At the MACE-MPA-0+D3(BJ) (machine-learned potential) level, monoclinic lanthanum niobium oxide LaNbO4 (space group P2/c) shows a cell volume per atom of 13.8 Å³ per atom. In the lab, LaNbO4 (C2/c) shows a volume of 13.85 Å³/atom (diffraction).